{"formula": "NbHfP", "sg": "Pnma", "xc": "GGA-PBE", "density [g/cm³]": 9.731, "mean distance to the nearest neighbour [Å]": 2.602, "lattice constant a [Å]": 6.768, "lattice constant b [Å]": 3.464, "lattice constant c [Å]": 8.803, "mean distance from the Hf site to its 12 nearest neighbours [Å]": 2.946, "experimental value": "a = 6.85, b = 3.524, c = 8.301 Å (Guinier X-ray powder diffraction, on the paper's own axes)"}